First-principles data

We ran rVV10 on Fe₄Co₃Ni (No. 139) and found that its magnetic moment per atom is 2.1 Bohr magnetons per atom.
We ran PBEsol on VNbO₄ (No. 65) (+1% biaxial strain in the (010) plane) and found that its magnetic moment per atom is 0.3 Bohr magnetons per atom.
When BaMoS₃ (No. 194) (-1.6% biaxial strain in the (11-20) plane) is calculated with PBEsol, the magnetic moment per atom is 0.2 Bohr magnetons per atom.
When MnFe₂ (No. 65) (+1% biaxial strain in the (001) plane) is calculated with PBE, the magnetic moment per atom is 1.8 Bohr magnetons per atom.
When Fe3ZnC (Pm-3m) (-0.8% biaxial strain in the (001) plane) is calculated with PBEsol, the magnetic moment per atom is 0.8 Bohr magnetons per atom.
We ran PBE on CoAg₂Al₂ (No. 166) (spins ferromagnetic) and found that its magnetic moment per atom is 0.1 Bohr magnetons per atom.
When TaNbCo₄ (No. 216) (+2% uniaxial strain along [001]) is calculated with LDA, the magnetic moment per atom is 0.0 Bohr magnetons per atom.
When SbVSe₂Te₂ (No. 10) (+2% biaxial strain in the (100) plane, other dimensions held) is calculated with PBEsol, the magnetic moment per atom is 0.0 Bohr magnetons per atom.
We ran PBEsol on SrFeCdBi (No. 139) and found that its magnetic moment per atom is 0.0 Bohr magnetons per atom.
When LiLaMnO₄ (No. 129) is calculated with PBE+U, the magnetic moment per atom is 0.4 Bohr magnetons per atom.
When CsMnZn₃F₉ (No. 188) is calculated with PBE+U, the magnetic moment per atom is 0.4 Bohr magnetons per atom.
We ran PBE on BaNiBi (No. 62) and found that its magnetic moment per atom is 0.0 Bohr magnetons per atom.
When MnFePdNi₉ (No. 38) is calculated with WC, the magnetic moment per atom is 1.0 Bohr magnetons per atom.
When NbMoCo₆ (No. 187) is calculated with PBEsol, the magnetic moment per atom is 0.1 Bohr magnetons per atom.
When pyrophanite (MnTiO3) (R-3) (+3.38% shear strain between [1-100] and [11-20]) is calculated with LDA, the magnetic moment per atom is 0.0 Bohr magnetons per atom.
When CoAl (P-3m1) is calculated with r2SCAN, the magnetic moment per atom is 0.9 Bohr magnetons per atom.
When rhombohedral BiFeO₃ (No. 161) (+3% biaxial strain in the (0001) plane) is calculated with HSE06, the magnetic moment per atom is 0.0 Bohr magnetons per atom. As measured, BiFeO3 (perovskite) has a saturation moment per atom of 0.01 μB (in a saturating field, 5 K, weak ferromagnetism of canted antiferromagnet, epitaxial film, SQUID magnetometry).
We ran PBEsol on MnNi₃O₄ (No. 10) and found that its magnetic moment per atom is 0.0 Bohr magnetons per atom.
We ran LDA+U on WVO₄ (No. 65) and found that its magnetic moment per atom is 0.4 Bohr magnetons per atom.
When Mn4Ni3Pd (Im-3m) (on the lattice of Mn4Zn3Pd) is calculated with AM05, the magnetic moment per atom is 0.0 Bohr magnetons per atom.
We ran TPSS on TaVSe₅ (No. 107) and found that its magnetic moment per atom is 0.1 Bohr magnetons per atom.
When Mn₂NiAu (No. 123) is calculated with rSCAN, the magnetic moment per atom is 2.3 Bohr magnetons per atom.
We ran PBE0 on inverse Heusler Mn₂CoAl (No. 216) (remark: doubtful) and found that its magnetic moment per atom is 0.5 Bohr magnetons per atom. As measured, it has a saturation moment per atom of 0.5 μB (polycrystal, 5 K, SQUID magnetometry).
When GdHf₂Al₂ (No. 136) is calculated with PBE+U, the magnetic moment per atom is 1.6 Bohr magnetons per atom.